Measurements on GaSe (P63/mmc) find a band gap of 2.01 eV (295 K, photoluminescence peak). According to r²SCAN+D3(BJ), 2H beta-GaSe has a calculated bandgap energy of 1.44 eV.
In the lab, CdS (phase not stated) shows a band gap of 2.4 eV (bulk crystal). According to HSE06 hybrid DFT, rhombohedral CdS (R3m) has a calculated bandgap energy of 2.20 eV.